Relaxed structures from a DFT study of ZnSe (F-43m) with Cl on 3.12% of the Se sites (6.9×10²⁰ cm⁻³); periodic array of neutral dopants, at the undoped r2SCAN lattice

They can include metastable forms, forms that only their symmetry keeps from distorting, and reference structures, such as a clean host or a free molecule. Many lattices were held, and may come from another functional.

A doped cell (1 Cl, 31 Se and 32 Zn atoms), relaxed in r2SCAN on the undoped crystal's lattice:
64
Lattice="11.333 0 0 0 11.333 0 0 0 11.333" pbc="T T T"
Zn 5.661 0.002 0.002
Zn 2.835 2.835 0.001
Zn 5.663 5.67 0.002
Zn 11.332 5.673 0.001
Zn 2.834 8.5 0.001
Zn 8.498 8.499 0
Se 1.412 1.402 1.422
Se 7.084 1.436 1.423
Se 9.899 4.249 1.422
Se 4.246 4.252 1.42
Se 1.416 7.083 1.419
Se 7.083 7.088 1.419
Se 4.251 9.917 1.419
Se 9.932 9.921 1.422
Zn 2.847 0 2.834
Zn 5.647 2.836 2.836
Zn 0.081 2.918 2.753
Zn 2.835 5.671 2.835
Zn 8.498 5.686 2.836
Zn 0 8.486 2.834
Zn 5.663 8.498 2.835
Zn 8.418 11.253 2.754
Se 7.083 4.25 4.239
Se 1.414 9.919 4.237
Se 4.247 1.418 4.253
Cl 9.917 1.417 4.251
Se 1.413 4.25 4.268
Se 4.249 7.085 4.252
Se 9.914 7.087 4.252
Se 7.084 9.921 4.269
Zn 5.647 0 5.67
Zn 2.847 2.836 5.671
Zn 0.001 5.688 5.669
Zn 5.66 5.672 5.672
Zn 2.835 8.498 5.669
Zn 8.498 8.487 5.672
Zn 8.412 2.921 5.757
Zn 0.082 11.252 5.751
Se 1.412 1.435 7.084
Se 7.083 1.401 7.085
Se 4.251 4.251 7.088
Se 9.933 4.251 7.084
Se 1.416 7.088 7.087
Se 7.082 7.083 7.088
Se 4.245 9.917 7.087
Se 9.899 9.922 7.085
Zn 2.834 0.001 8.505
Zn 8.497 0 8.523
Zn 0.001 2.836 8.522
Zn 5.662 2.835 8.507
Zn 2.834 5.669 8.505
Zn 8.497 5.671 8.506
Zn 0 8.499 8.505
Zn 5.663 8.5 8.504
Se 4.248 1.418 9.919
Se 9.914 1.419 9.92
Se 1.415 4.254 9.924
Se 7.081 4.252 9.917
Se 4.249 7.085 9.919
Se 9.915 7.086 9.918
Se 1.417 9.917 9.916
Se 7.079 9.917 9.924
Zn 0 0 11.319
Zn 8.497 2.836 11.321
